With HSE06, we obtain for layered perovskite TiLaLiO4 a calculated minimum direct energy gap of 4.17 eV.
Calculations on Bi2ZnCa2 in Pmmn with r2SCAN yield an average volume per atom of 29.9 Å3/atom.
Calculations on Co2MgLiO4 in P2/m with r2SCAN+U yield a density ρ of 4.83 g/cm^3.
Calculations on Nd5Sb3 in P63/mcm with PBE yield an average volume per atom of 30.8 Å3/atom.
With HSE06, we obtain for AuCs in Pm-3m a calculated minimum direct energy gap of 1.63 eV.
With PBE, we obtain for NdIr2 in Fd-3m an average volume per atom of 19.0 Å3/atom. As measured, NdIr2 (Fd-3m) has a volume of 18.33 Å³/atom (diffraction).
With vdW-DF-cx, we obtain for Si2O3ClF in P3 a calculated ΔE (lowest direct gap − fundamental gap, free-standing 1L) of 0.00 eV, a depth of the highest occupied state below the vacuum level in an isolated layer of 8.58 eV, a work function difference ΔΦ between the two faces of a free-standing layer of 0.56 eV, a calculated ΔEg (free-standing 1L − bulk) of 0.30 eV and a net magnetic moment per unit area of a freestanding monolayer of 0 μB per nm².
With r2SCAN0, we obtain for LaCs3Cl6 in Fm-3m a calculated minimum direct energy gap of 7.10 eV, a density ρ of 2.85 g/cm^3 and an E_compound − E_competing phases of 86 meV/atom.
With the RPA on the volume (on PBEsol's orbitals), we obtain for ordered Cs0.5Rb0.5Au in Fm-3m a volume in the random-phase approximation of 35.54 Å3/atom.
With PBE, we obtain for Ga2NiCoSc2 in P2_1/m (spin-paired calculation) a density ρ of 6.11 g/cm^3, a cohesive energy of 4.47 eV atom⁻¹ and a total DOS at the Fermi energy of 0.57 per eV per atom.
Calculations on NiTi2Te4 in C2/m with PBE yield a density ρ of 6.86 g/cm^3, an E_compound − E_competing phases of 54 meV/atom, a cohesive energy of 4.13 eV atom⁻¹ and a total DOS at the Fermi energy of 0.53 per eV per atom.
Calculations on Mn4O3F5 in Imm2 with r2SCAN yield a ΔEf of -2.52 eV atom⁻¹.
With r2SCAN, we obtain for AlBaBO4 in R3c an electronic part of the relative permittivity at the r²SCAN level of 2.86.
With PBE, we obtain for Ru4NbHoGe2 in I4_1/amd (spin-paired calculation) a compression modulus of 196 GPa.
Calculations on PbIBr in Pnma with HSE06 yield a calculated minimum direct energy gap of 3.66 eV.
With PBE, we obtain for Nb2CaB6 in P6/mmm a ΔEf of -0.62 eV atom⁻¹.